MgHg2O3 (magnesium mercury oxide) (#36) / MACE-MPA-0 (machine-learned potential) / min. optical phonon freq. at Γ (imag. as negative) 23.18 cm^-1
YInAlN3 (I4mm) / SevenNet-0+D3(BJ) (machine-learned potential) / min. optical phonon freq. at Γ (imag. as negative) -263.3 cm^-1
AuCNS (#186) / r²SCAN / min. optical phonon freq. at Γ (imag. as negative) -89.29 cm^-1
GePbSSe (#160), on the lattice of PbSnSSe / PET-OMAD-S (machine-learned potential) / min. optical phonon freq. at Γ (imag. as negative) -33.32 cm^-1
CuAu-ordered Ga0.5Al0.5N (#115), -0.5% biaxial strain in the (110) plane / GGA-PBE / min. optical phonon freq. at Γ (imag. as negative) 250.6 cm^-1 / mean electronic dielectric constant ε∞ 5.210 [measured: Ga0.5Al0.5N (alloy, P63mc): electronic permittivity 4.4 (film, in the basal plane, infrared ellipsometry)]
ordered In1.5Al0.5O3 (#146), -3.6% biaxial strain in the (0001) plane, other dimensions held / MACE-MPA-0 (machine-learned potential) / min. optical phonon freq. at Γ (imag. as negative) 137.4 cm^-1
Ag-Au-In compound AgAu4In (#187) / MACE-MPA-0 (machine-learned potential) / min. optical phonon freq. at Γ (imag. as negative) -34.07 cm^-1
ordered PbHf0.5Ti0.5S3 (#25) / SevenNet-0 (machine-learned potential) (remark: doubtful: it relaxed to a cell whose proportions differ from the given one's by over 8%) / min. optical phonon freq. at Γ (imag. as negative) -26.35 cm^-1
ordered Ge0.5Si0.5O2 (#4), -1.5% biaxial strain in the (001) plane / PET-OMat-S (machine-learned potential) / min. optical phonon freq. at Γ (imag. as negative) 77.34 cm^-1
TiSiC2 (P3m1) / PET-MAD-S 1.6 (machine-learned potential) / min. optical phonon freq. at Γ (imag. as negative) 61.09 cm^-1
ordered NiGe0.25Si0.75 (#146) / PET-OMat-S (machine-learned potential) / min. optical phonon freq. at Γ (imag. as negative) 104.6 cm^-1
hexagonal close-packed yttrium, +0.75% uniaxial strain along [11-20] / MEAM (force field) / min. optical phonon freq. at Γ (imag. as negative) 97.60 cm^-1
Na2HgO2 (I4/mmm), +1.2% shear strain between [100] and [001] / PET-OMat-S (machine-learned potential) / min. optical phonon freq. at Γ (imag. as negative) 113.0 cm^-1
TiPtSi (titanium platinum silicide) (#62) / GGA-PBEsol / min. optical phonon freq. at Γ (imag. as negative) 77.44 cm^-1
ordered In0.2Ga0.8P (#160) / GFN1-xTB (tight binding) / min. optical phonon freq. at Γ (imag. as negative) 42.76 cm^-1
Cu2O (R-3m) / PET-OMAD-S (machine-learned potential) / min. optical phonon freq. at Γ (imag. as negative) 91.15 cm^-1
SbSe4Ta (#65) / MACE-MPA-0 (machine-learned potential) / min. optical phonon freq. at Γ (imag. as negative) -74.50 cm^-1
InGaSb2 (P3m1), -1% uniaxial strain along [11-20] / GGA-PBEsol / min. optical phonon freq. at Γ (imag. as negative) 29.22 cm^-1
wurtzite copper hydride, +2% biaxial strain in the (10-10) plane, other dimensions held / CHGNet 0.3.0 (machine-learned potential) / min. optical phonon freq. at Γ (imag. as negative) 89.04 cm^-1
6H-SiC (P63mc), +1.5% biaxial strain in the (0001) plane, other dimensions held / GGA-PBE / min. optical phonon freq. at Γ (imag. as negative) 140.7 cm^-1 / mean electronic dielectric constant ε∞ 7.197 / static refractive index n(0) averaged over directions 2.683 / refractive index difference ne − no 0.021 [measured: unstrained SiC (6-layer polytype, P63mc): size of the birefringence 0.043 (at 589 nm, Thibault's sodium-light value); unstrained SiC (6H, P63mc): electronic permittivity 6.7 (300 K), refractive index 2.7]
ordered Mg0.5Zn0.5Sn2O5 (#38) / GGA-PBE / min. optical phonon freq. at Γ (imag. as negative) 73.25 cm^-1
CoCaCr4O8 (F-43m) / rigid-ion Morse (force field) (remark: not the ground state) / min. optical phonon freq. at Γ (imag. as negative) 155.3 cm^-1
SnZnSe2 (tin zinc selenide) (#99) / vdW-DF-cx / min. optical phonon freq. at Γ (imag. as negative) 40.89 cm^-1
CaAl2ZrO6 (calcium aluminum zirconium oxide) (#123) / MACE-MPA-0+D3(BJ) (machine-learned potential) / min. optical phonon freq. at Γ (imag. as negative) -198.3 cm^-1
YIn2AlO6 (R3), on the lattice of ScIn2AlO6 / GGA-PBEsol / min. optical phonon freq. at Γ (imag. as negative) 142.1 cm^-1
WS2, sheet / PET-MAD-S 1.6 (machine-learned potential) / min. optical phonon freq. at Γ (imag. as negative) 289.6 cm^-1
aluminium phosphate (#82), +2.4% uniaxial strain along [110] / AM05 / min. optical phonon freq. at Γ (imag. as negative) 130.2 cm^-1
Zr3Sn3N8 (zirconium tin nitride) (#166) / GGA-PBEsol / min. optical phonon freq. at Γ (imag. as negative) 85.49 cm^-1 / mean electronic dielectric constant ε∞ 8.399 / static refractive index n(0) averaged over directions 2.898
ordered Cd0.5Zn0.5Se0.5Te0.5 (#160), -1.2% biaxial strain in the (10-10) plane / GGA-PBE / min. optical phonon freq. at Γ (imag. as negative) 37.52 cm^-1
alpha-MoSi2 (I4/mmm) / GGA-PBE / min. optical phonon freq. at Γ (imag. as negative) 267.0 cm^-1
iron(II) bromide, 2D form / GGA-PBEsol / min. optical phonon freq. at Γ (imag. as negative) 93.00 cm^-1
rock-salt HfC (Fm-3m), -1% uniaxial strain along [001] / GGA-PBE / min. optical phonon freq. at Γ (imag. as negative) 426.7 cm^-1